orthorhombic CuCrO2 (Cmcm), pressure: 4.5 GPa by AM05+U -> maximum spin magnetic moment on a single atom 2.921 μB; vs lab value: CuCrO2 (R-3m): ordered moment 2.8 μB (for Cr, give or take 0.2, the largest moment of an elliptical helix, at 5 K, by neutron diffraction, on a single crystal)
monoclinic Mn4S3Te (Cm), keeping the Cd4S3Te lattice by PBEsol -> maximum spin magnetic moment on a single atom 4.530 μB
Mn2CoAl (F-43m), +1.5% shear strain between [110] and [001] by optB86b-vdW (remark: doubtful: the run may have ended in a false, metastable or unconverged electronic or spin state) -> maximum spin magnetic moment on a single atom 2.851 μB
tetragonal GdCuOSe (P4/nmm), under uniaxial strain of +0.75% in the [100] direction by r2SCAN -> maximum spin magnetic moment on a single atom 6.912 μB, energy difference ΔE with respect to the unstrained lattice 0.439 meV/atom, uniaxial tensile stress (negative in compression) 1.124 GPa